{"compound": "MgSO4", "space_group": "#31", "method": "DD-r²SCANH", "calculated E_g [eV]": 10.39}
{"compound": "AlTi5", "space_group": "#187", "system": "10 GPa", "method": "OFR2", "volume [Å3/atom]": 15.6}
{"compound": "Ba2MgCaSe4", "space_group": "#10", "method": "AM05", "remark": "doubtful: it includes the strain energy of another functional's geometry", "enthalpy of formation [eV per atom]": -1.73}
{"compound": "Ca2MgNP", "space_group": "#123", "method": "DFT (r2SCAN)", "density [g/cm³]": 2.665, "nearest-neighbor distance averaged over all atoms [Å]": 2.405, "lattice parameter a [Å]": 4.750, "cell length c [Å]": 4.127, "average of the 12 shortest interatomic distances from the P site [Å]": 3.217}
{"compound": "Hg4Se3Te", "space_group": "Pmm2", "method": "Stillinger-Weber (force field)", "polycrystalline shear modulus in the Voigt-Reuss-Hill approximation [GPa]": 17.25, "polycrystalline Young's modulus (Hill) [GPa]": 46.29, "Poisson's ratio from the Hill-averaged bulk and shear moduli": 0.342, "longitudinal sound speed in the polycrystalline material [km/s]": 2.954, "transverse wave speed c_T in a polycrystalline solid [km/s]": 1.448, "θ_D from the mean sound velocity [K]": 156.8}
{"compound": "Cs2KLaI6", "space_group": "#225", "method": "PET-MAD-S 1.6+D3(BJ) (machine-learned potential)", "highest Γ-point phonon frequency of the simulation cell [cm-1]": 159.5}
{"compound": "CsCO3", "space_group": "#167", "method": "DFT (r2SCAN)", "lattice parameter a [Å]": 5.992, "density [g/cm³]": 2.702, "nearest-neighbor distance averaged over all atoms [Å]": 1.635}
{"compound": "BaBO3", "space_group": "P1", "system": "at 4.5 GPa", "method": "OFR2", "volume [Å3/atom]": 13.7}
{"compound": "Na4HClBr2", "space_group": "P2/m", "method": "DFT (LDA)", "orientationally averaged effective hole mass (harmonic average) [m0]": 1.961}
{"compound": "Ni2CuAl", "space_group": "#139", "system": "-0.5% isotropic strain within the (001) plane", "method": "PET-OMat-S (machine-learned potential)", "strain energy [meV/atom]": 0.288, "mean biaxial stress (tension positive) [GPa]": -0.792}
{"compound": "InGaP2", "space_group": "#156", "method": "M06-SX", "calculated lowest direct band-gap energy E_dir [eV]": 1.530, "expt.": "InGaP2 (alloy, F-43m): band gap 1.9 eV (295 K)"}
{"compound": "BaCaSbH", "space_group": "#187", "method": "SCAN+rVV10", "volume [Å3/atom]": 28.2}